Calculated properties

1. MgCN2 (P6_3/mmc), under 1.5 GPa pressure: HLE17 calculated E_gap 4.23 eV
2. RbBa2TaO5 (Immm), biaxially strained by +1.6% in the (010) plane: GGA-PBEsol calculated E_gap 3.22 eV
3. TiWGe (P4/nmm): mBEEF calculated E_gap 0.00 eV
4. AgMnInS3 (P1): HSE calculated E_gap 1.73 eV
5. NbTaS3Se (P3m1): rVV10 calculated E_gap 0.00 eV
6. AgCuIn4 (P4/mmm): HSE calculated E_gap 0.00 eV
7. CsGaCdBr6 (P312), lattice fixed to that of CsScCdBr6: HSE calculated E_gap 3.62 eV
8. ordered SnS0.25Se0.75 (R-3m): r²SCAN calculated E_gap 0.00 eV [experimental value: SnS0.25Se0.75 (alloy, Pnma): band gap = 0.94 eV (300 K)]
9. Zn4Si (Cmmm): HSE calculated E_gap 0.00 eV
10. SnGeSTe (R3m), +1.6% biaxial strain in the (0001) plane: r²SCAN calculated E_gap 0.59 eV
11. hexagonal diamond Si (P63/mmc), +1.5% biaxial strain in the (0001) plane: CAM-B3LYP calculated E_gap 3.72 eV [experimental value: unstrained Si (4-layer polytype, P63/mmc): band gap = 1.2 eV (optical transmission)]
12. CuBiTe (Pmn2_1): BEEF-vdW calculated E_gap 0.00 eV
13. InAlO3 (R32): GGA-PBEsol calculated E_gap 2.49 eV
14. NaAlSnTeSe3 (P1): HSE12 calculated E_gap 2.98 eV
15. LiInTe2 (P-3m1), uniaxially strained by +1.5% along [11-20], zero transverse strain: LDA (remark: doubtful: the gap is so narrow that the bands may be crossed or inverted) calculated E_gap 0.07 eV [experimental value: unstrained LiInTe2 (tetragonal, I-42d): band gap = 1.5 eV (direct)]
16. Mg2ZrO4 (Imma): SCAN0 calculated E_gap 6.63 eV